Calculated properties

orthorhombic NiNO₂F₆ [Cmmm] by r2SCAN+D3(BJ) → volume 11.3 Å³ per atom
C18H10Cl2O2S2 [P-1], at 1.5 GPa by r2SCAN+D4 → volume 10.1 Å³ per atom; vs measured: C18H10Cl2O2S2 (P-1) at ambient pressure: volume 11.20 Å³/atom (130 K, diffraction)
monoclinic In₆N₂P₃Sb [Pm] by MACE-MPA-0 (machine-learned potential) → volume 23.6 Å³ per atom
Au8In2Bi [P-1], -1.6% biaxial strain in the (100) plane by PBEsol → volume 19.6 Å³ per atom
Ti2WMoCo8 [P3m1] by SevenNet-0 (machine-learned potential) → volume 12.2 Å³ per atom
tetragonal FeCu₁₂In₃ [P4/mmm], uniaxial [100] strain of +4.5% by r²SCAN → volume 13.4 Å³ per atom
tetragonal Y₆Ir₄AgAu [I4/mmm] by HSEsol → volume 20.4 Å³ per atom
monoclinic Rh₇Sn₃ [C2/m], uniaxial [010] strain of +1.5% by MACE-MPA-0 (machine-learned potential) → volume 15.9 Å³ per atom
orthorhombic Hf₃NbO₈ [Cmmm] by r²SCAN → volume 10.7 Å³ per atom
In3GaN2As2 [Pmm2] by PBEsol → volume 19.8 Å³ per atom
MgCdCu3Ga [P63mc] by MS0 → volume 14.3 Å³ per atom
orthorhombic HfRuNiSi₂ [Cccm] by SevenNet-l3i5 (machine-learned potential) → volume 14.7 Å³ per atom
Pd3WSSe4 [P3m1] by rev-vdW-DF2 → volume 19.9 Å³ per atom
monoclinic PdZn₂ [C2/m] by PBEsol → volume 13.8 Å³ per atom
cubic CsSbN₂ [Fd3̄m], under 1 GPa pressure by r²SCAN → volume 21.8 Å³ per atom
HfTe2 [P-3m1] by optB88-vdW → volume 31.7 Å³ per atom